Computed values

(010) Cd₃PbS₄ surface [Cm, monoclinic], 6.3 Å slab
functional: HISS+SOC
theoretical band gap: 2.6 eV

VPt2S3Se3 [Cm], sheet, 1 layer
functional: rev-vdW-DF2
remark: doubtful: the gap is so narrow that the bands may be crossed or inverted
theoretical band gap: 0.1 eV

Ni2InTe [Pbcm], (100) surface, 7.9 Å film
functional: HSE06
theoretical band gap: 0.0 eV

Pt₄Y₂Sr₃ [C2/m, monoclinic]
functional: SG4
theoretical band gap: 0.0 eV

PtCu2Al [F-43m]
functional: HSE06
theoretical band gap: 0.0 eV

AlTi₃N [Cmcm, orthorhombic]
functional: PBEsol
theoretical band gap: 0.0 eV

Pd5Sn [Cmmm], (100) surface, 8.0 Å film
functional: HISS
theoretical band gap: 0.0 eV

SrIr4In6 [I-42m]
functional: optB88-vdW
theoretical band gap: 0.0 eV

MoW, thin film exposing the (100) face, ca. 8 Å thick, outermost molybdenum exchanged for niobium
functional: LDA
theoretical band gap: 0.0 eV

beta-WB [Cmcm], (100) surface, 4.7 Å film
functional: HSE06
theoretical band gap: 0.0 eV
experiment: bulk WB (Cmcm): band gap 0 eV (a metal, no gap)

(101̄0) Al₃AsSb₂ surface [P6₃mc, hexagonal], 11.0 Å slab
functional: MGGAC
theoretical band gap: 1.6 eV

(001) Ir₂La₅ surface [C2/c, monoclinic], 3.6 Å slab
functional: optB88-vdW
theoretical band gap: 0.0 eV